Simulation summary

SevenNet-l3i5 (machine-learned potential) run on AuInTe2 (R3m, rhombohedral), arsenic dopant on a tellurium site (As_Te) (next to 3 Au and 1 In), 1/14 substitution finished: substitution energy E_sub = 0.62 eV
PBEsol+D3(BJ) run on Sn2S3Se (Pmc2_1, orthorhombic), sheet, thickness of 2 layers (remark: doubtful) finished: IP = 5.99 eV
DFT-PBE run on TaAs (I41md) finished: volume per atom = 17.6 Å3/atom
DFT-PBEsol run on KSnAs (P6_3mc, hexagonal), gallium dopant on a tin site (Ga_Sn), 1/8 substitution finished: computed width of the largest electronic gap close to EF = 0.229 eV, computed ε(lowest unoccupied) − ε(highest occupied) = 0.000 eV; vs experiment: undoped KSnAs (P63mc): band gap = 0.65 eV (powder, diffuse reflectance)
SCAN run on CsSi (Cmcm, orthorhombic), (001) face, 11.7-Å-thick slab (remark: doubtful: it includes the strain energy of another functional's geometry) finished: surface energy per unit area = 0.28 J/m^2
PBE+D3(BJ) run on TiSnS4 (C2/m, monoclinic), sheet, thickness of 2 layers finished: cleaving energy = 0.41 J/m^2
DFT (LDA) run on TiTaSi4 (Amm2), neutral Ta-on-Ti antisite, 30-atom cell, from the pure elements (remark: doubtful: it includes the strain energy of another functional's geometry) finished: ΔEf = 1.00 eV
DFT (LDA) run on Pb2GeSiO8 (C2/m, monoclinic) finished: heat of formation = -1.71 eV per atom
DFT-PBEsol run on PbSnSeTe (R3m, rhombohedral) finished: computed smallest valence-to-conduction band gap at the same k-point = 0.188 eV
rev-vdW-DF2 run on Al3InAsSb3 (R3m, rhombohedral), (11-20) face, 8.7-Å-thick slab finished: computed electronic band gap = 0.51 eV
DFT-r2SCAN run on K (Im-3m), (110) surface, 11.2 Å film finished: DOS within ~0.2 eV of EF = 0.842 states/eV per atom
DFT-PBE run on Ga3Al3As2PSb3 (P31m, trigonal), (10-10) face, 12.5-Å-thick slab finished: surface energy per unit area = 0.42 J/m^2
PET-OMAD-S (machine-learned potential) run on Al2NP (R3m, rhombohedral), (11-20) face, 5.2-Å-thick slab finished: surface energy per unit area = 0.90 J/m^2
DFT (LDA) run on SnGe3SSe3 (Pm, monoclinic) finished: computed electronic band gap = 0.44 eV
DFT-r2SCAN run on α-berlinite (AlPO4) finished: electron effective mass = 0.51 mₑ
DFT-r2SCAN run on SrMn2As2 (P-3m1), (11-20) surface, 7.9 Å film (remark: not the ground state; doubtful: it includes the strain energy of another functional's geometry) finished: surface energy per unit area = 0.68 J/m^2